First-principles data

With DFT-r2SCAN, we obtain for a substitutional tantalum impurity at the scandium site in full-Heusler ScPd2Sn (substituted fraction x = 1/8) a unit-cell edge length a of 6.539 Å, a mean dopant–neighbour distance over the 8 closest atoms of 2.714 Å and a change in cell volume per atom of -0.029 %. Calculations on L21-TiNi2Al with DFT-r2SCAN yield a unit-cell edge length a of 5.847 Å, a theoretical density of 6.387 g/cm³, a mean NN distance of 2.532 Å and a minimum interatomic distance of 2.532 Å. Experiment gives it a = 5.87 Å and a density of 6.38 g/cm³ (DO3). Calculations on a substitutional lutetium impurity at the calcium site in SrCa2As2 (P-3m1, #164) (substituted fraction x = 1/12) with DFT-r2SCAN yield a unit-cell edge length a of 4.786 Å, a c of 7.644 Å, a mean dopant–neighbour distance over the 4 closest atoms of 2.803 Å and a change in cell volume per atom of -0.924 %. Calculations on ZnInPS (R3m, #160) with DFT-HSE06 yield a unit-cell edge length a of 4.043 Å, a c of 19.59 Å, a theoretical density of 4.368 g/cm³, a mean NN distance of 2.416 Å and a minimum interatomic distance of 2.358 Å. Calculations on a substitutional nitrogen impurity at the oxygen site (next to 1 B and 1 P) in stillwellite-type barium borophosphate (substituted fraction x = 1/15) with DFT-HSE06 yield a unit-cell edge length a of 7.158 Å, a c of 7.019 Å, a mean dopant–neighbour distance over the 2 closest atoms of 1.594 Å and a change in cell volume per atom of 0.985 %. With DFT-r2SCAN, we obtain for a substitutional bismuth impurity at the tin site in antiperovskite Ca3SnO (12.5% Bi substitution) a unit-cell edge length a of 4.819 Å, a mean dopant–neighbour distance over the 12 closest atoms of 3.451 Å and a change in cell volume per atom of 0.082 %. With DFT-r2SCAN, we obtain for Al substituting for Ga (3-fold site) in Ba4SrInGa5 (P-6m2) (1 in 20) a unit-cell edge length a of 6.019 Å, a c of 10.88 Å, a mean dopant–neighbour distance over the 3 closest atoms of 2.641 Å and a change in cell volume per atom of 0.368 %. Calculations on a substitutional tellurium impurity at the selenium site in MgAl2Se4 (I-42m, #121) (substituted fraction x = 1/20) with DFT-PBEsol yield a unit-cell edge length a of 5.455 Å, a c of 11.78 Å, a mean dopant–neighbour distance over the 3 closest atoms of 2.653 Å and a change in cell volume per atom of 1.351 %. With DFT-r2SCAN, we obtain for a substitutional thallium impurity at the gallium site in Mg6ZnGa (I4/mmm, #139) (substituted fraction x = 1/5) (remark: doubtful: the k-mesh, or the interpolation on it, may be too coarse) a unit-cell edge length a of 4.593 Å, a c of 15.69 Å and a mean dopant–neighbour distance over the 12 closest atoms of 3.067 Å. With DFT-r2SCAN, we obtain for ScZr3Cu4 (P4/mmm, #123) a unit-cell edge length a of 3.235 Å, a c of 13.12 Å, a theoretical density of 6.924 g/cm³, a mean NN distance of 2.810 Å and a minimum interatomic distance of 2.806 Å. With DFT-HSE06, we obtain for ZrMnIrGe (F-43m, #216) a unit-cell edge length a of 6.186 Å, a theoretical density of 11.54 g/cm³, a mean NN distance of 2.678 Å and an average nearest-neighbor distance around Ge (CN = 8) of 2.678 Å. With DFT-r2SCAN, we obtain for Pt9Pd2Au (P4/mmm, #123) a unit-cell edge length a of 3.953 Å and a c of 11.80 Å. With DFT-r2SCAN, we obtain for Sr3Al2Ge4 (C2/m, #12) a unit-cell edge length a of 12.71 Å, a unit-cell edge length b of 4.183 Å, a c of 8.879 Å, a theoretical density of 4.561 g/cm³, a mean NN distance of 2.752 Å and a conventional unit-cell parameter β of 110.4 °. With DFT-r2SCAN, we obtain for ordered Sn0.25Ge0.25Si0.5O2 (P2/m, #10) a unit-cell edge length a of 4.375 Å, a unit-cell edge length b of 2.856 Å and a c of 8.809 Å. Calculations on Mn3Fe4 (R3, #146) with DFT-r2SCAN yield a unit-cell edge length a of 10.58 Å and a c of 2.428 Å. Calculations on a substitutional tin impurity at the aluminum site (site 1 of 2) in ordered In0.6Al0.4P (Cm, #8) (substituted fraction x = 1/6) with DFT-r2SCAN yield a unit-cell edge length a of 7.087 Å, a unit-cell edge length b of 4.091 Å, a c of 16.70 Å, a mean dopant–neighbour distance over the 4 closest atoms of 2.645 Å and a change in cell volume per atom of 1.743 %. Calculations on H-type La2Si2O7 (P-1) with DFT-r2SCAN yield a unit-cell edge length a of 6.820 Å, a unit-cell edge length b of 6.875 Å and a c of 12.52 Å. In the lab, it shows a = 6.811, b = 6.866, c = 12.502 Å (single crystal, single-crystal diffraction, on the paper's own axes). With DFT-r2SCAN, we obtain for La2PdSi3 (Fmmm, #69) a unit-cell edge length a of 8.333 Å, a unit-cell edge length b of 8.828 Å and a c of 14.39 Å. Calculations on In2GaP2As (Cm, #8) with DFT-r2SCAN yield a unit-cell edge length a of 17.97 Å, a unit-cell edge length b of 4.111 Å and a c of 8.235 Å. With DFT-r2SCAN, we obtain for GePtO4 (Cmmm, #65) a unit-cell edge length a of 6.338 Å, a unit-cell edge length b of 6.325 Å, a c of 3.029 Å, a theoretical density of 9.073 g/cm³, a mean NN distance of 1.908 Å and an average nearest-neighbor distance around Ge (CN = 6) of 1.903 Å. With DFT-r2SCAN, we obtain for Re substituting for Ta in CsB2TaO6 (Pmn21) (1 in 4) a unit-cell edge length a of 7.594 Å, a unit-cell edge length b of 3.865 Å, a c of 9.845 Å, a mean dopant–neighbour distance over the 6 closest atoms of 1.949 Å and a change in cell volume per atom of -1.186 %. Calculations on a substitutional nickel impurity at the manganese site in V3MnGa2C2 (P3m1, #156) (substituted fraction x = 1/4) with DFT-r2SCAN yield a unit-cell edge length a of 2.921 Å, a c of 12.65 Å, a mean dopant–neighbour distance over the 3 closest atoms of 2.013 Å and a change in cell volume per atom of -0.370 %. With DFT-HSE06, we obtain for a substitutional bismuth impurity at the selenium site (site 7 of 7) in Mg3Zn4Se7 (R3m, #160) (substituted fraction x = 1/21) a unit-cell edge length a of 4.116 Å, a c of 71.50 Å, a mean dopant–neighbour distance over the 4 closest atoms of 2.815 Å and a change in cell volume per atom of 1.660 %. With DFT-r2SCAN, we obtain for Ti2InS (R3m) a unit-cell edge length a of 3.363 Å and a c of 21.67 Å.